compound, symmetry, system, expt., functional, remark, result
CrRh3, Pm-3m, -, -, rSCAN, -, formation energy from the elements -0.14 eV atom⁻¹
Na2AuPO4, I-42m, on the lattice of Na2AgPO4, -, r2SCAN, without LO-TO splitting, highest Γ-point phonon frequency 985 1/cm
CsZnAs (cesium zinc arsenide), "P6̄m2, no. 187", -, -, PBEsol+D3(BJ), -, volume per atom 28.4 A^3/atom
C2 N2 V3 Zr1, "Pmmm, no. 47", -, -, PET-OMAD-S (machine-learned potential), -, formation energy from the elements -0.95 eV atom⁻¹
Cd1 Hg4 Se3 Te2, "Imm2, no. 44", "+1.6% biaxial strain in the (001) plane, other dimensions held", -, SOGGA, without LO-TO splitting, highest Γ-point phonon frequency 161 1/cm
B2 Mg1 O4, "C2/c, no. 15", -, -, SevenNet-l3i5 (machine-learned potential), -, formation energy from the elements -2.52 eV atom⁻¹
chalcopyrite CuBS₂, -, -, "optical gap = 3.61 eV (at an unstated temperature, by diffuse reflectance, on a powder)", HISS, -, computed minimum direct band gap 3.234 eV
Hf1 Li1 N1 O1, "Pmmn, no. 59", -, -, RPA@r²SCAN, -, formation energy from the elements -2.32 eV atom⁻¹
AsN2F5, Immm, -, -, HSE06+D3(BJ), -, electron effective mass m* 1.36 m0
Cs2NaLiSe2, P-4m2, -, -, PET-OMAD-S+D3(BJ) (machine-learned potential), -, mixing energy relative to CsNaSe and CsLiSe in the P4/nmm structure 24.96 meV per atom
Cd1 Ge1 N2, "I4̄2d, no. 122", -, -, HSE06, -, unit-cell parameter a 4.901 angstrom; cell length c 8.656 angstrom; ρ 6.807 g/cc; mean NN distance 1.961 angstrom; average distance between Ge and its 4 nearest neighbours 1.861 angstrom
Mg1 S1 Se2 Te2 Zn4, "Cm, no. 8", -, -, SevenNet-0 (machine-learned potential), -, B0 49 GPa